DFT results

As measured, La2ZrS5 (Pnma) has a volume of 21.71 Å³/atom (100 K, diffraction). With r2SCAN+D4, we obtain for La2ZrS5 in #62 a volume of 21.9 Å³/atom. In experiments on LiCoO2 (R-3m), the volume is 8.06 Å³/atom (diffraction). Calculations on layered LiCoO2 in R-3m with HSE06 yield a volume of 7.9 Å³/atom. Measurements on Cu3SbSe3 (Pnma) find a volume of 20.70 Å³/atom (diffraction). With vdW-DF-cx, we obtain for Cu3SbSe3 in #62 a volume of 20.1 Å³/atom. With r2SCANh, we obtain for B3 beryllium sulfide a volume of 14.4 Å³/atom. Measurements on HfRh (Pm-3m) find a volume of 16.80 Å³/atom (diffraction). With PET-MAD (a learned potential that was trained on r2SCAN), at its own relaxed structure and not DFT's, we obtain for HfRh in #221 a volume of 17.4 Å³/atom. Experimentally, Cs3Sb2Br9 (P-3m1) has a volume of 37.80 Å³/atom (diffraction). With r2SCAN+D4, we obtain for Cs3Sb2Br9 in P-3m1 a volume of 37.6 Å³/atom. With LAK, we obtain for EuIrGe3 in #107 a volume of 20.3 Å³/atom. Experimentally, Ba2V2Te2O11 (P21/m) has a volume of 16.18 Å³/atom (293 K, diffraction). With PBE+D3, we obtain for Ba2V2Te2O11 in P21/m a volume of 16.3 Å³/atom.